{"compound": "Fe5Ru4Si3", "space_group": "Imm2", "system": "on the lattice of Fe5Co4Si3", "method": "HSE06 hybrid DFT", "net magnetization [μB/atom]": 1.33}
{"compound": "fcc Fe", "space_group": "Fm-3m", "system": "-1.5% uniaxial strain along [110], other dimensions held", "experimental value": "Fe (fcc, Fm-3m): saturation moment per atom 2.5 μB (film, metastable fcc, epitaxial, high-spin, lattice constant 3.65 A)", "method": "MS-B86bl", "net magnetization [μB/atom]": 2.69}
{"compound": "D019 Fe3Ge", "space_group": "P63/mmc", "experimental value": "net moment 1.64 μB/atom (give or take 0.09, at 5 K, by vibrating-sample magnetometry, on a polycrystal)", "method": "DFT-LDA", "net magnetization [μB/atom]": 1.46}
{"compound": "MnNi₂Al₃", "space_group": "P4/mmm", "method": "TASK", "net magnetization [μB/atom]": 0.00}